{"formula": "nickel cobalt silicide (NiCo₃Si₈)", "sg": "Cmmm", "case": "neutral vacancy on the silicon sublattice (VSi) (next to 4 Co), 24 atoms per supercell, pure elements as reference", "xc": "PBEsol", "defect formation enthalpy ΔHf [eV]": 2.73}
{"formula": "Cu₃Al₂ intermetallic", "sg": "C2/m", "case": "(100) face, film thickness 3.5 Å", "xc": "PBE", "remark": "doubtful: it includes the strain energy of another functional's geometry", "specific surface energy [J/m²]": 1.34}
{"formula": "W2Mo2SeTe7", "sg": "Pm", "case": "neutral W vacancy (next to 1 Se, 5 Te and 2 W), 24-atom cell", "xc": "r²SCAN+rVV10", "average outward displacement of the defect's nearest neighbors [Å]": 0.040, "maximum atomic displacement in the host lattice [Å]": 0.485}
{"formula": "indium phosphide (InP)", "case": "(101̄0) thin film, film thickness ~10 Å", "xc": "LDA", "density of states within about 0.2 eV of the Fermi energy [states/eV per atom]": 0.503}
{"formula": "Zn₃S₂Se", "sg": "R3", "case": "zinc-site indium (InZn) (site 4 of 4), on 1 of 12 sublattice sites", "xc": "r²SCAN+rVV10", "total spin magnetic moment of the cell [μB]": 0.953, "maximum local spin moment [μB]": 0.261}
{"formula": "sodium bismuth oxide (NaBiO₃)", "sg": "R3̄c", "xc": "PBEsol", "formation enthalpy [eV per atom]": -1.15}
{"formula": "ordered GaP₀.₂As₀.₈", "sg": "Cm", "case": "neutral phosphorus-on-arsenic antisite (PAs) (site 2 of 4), supercell of 30 atoms", "xc": "r²SCAN", "calculated widest gap in the density of states around EF [eV]": 1.231, "calculated energy of the lowest unoccupied state relative to the highest occupied state [eV]": 1.231, "measured": "undoped GaP0.2As0.8 (alloy, F-43m): band gap = 1.62 eV (300 K)"}
{"formula": "ordered Ga₀.₂₅Al₀.₇₅As", "sg": "P3̄m1", "case": "aluminum-site germanium (GeAl) (site 2 of 2), on 1 of 12 sublattice sites", "xc": "PBEsol", "unit cell dimension a [Å]": 3.731, "c lattice constant [Å]": 12.21, "average distance from the dopant site to its 6 nearest neighbors [Å]": 2.671, "lattice volume change on a per-atom basis [%]": 0.652}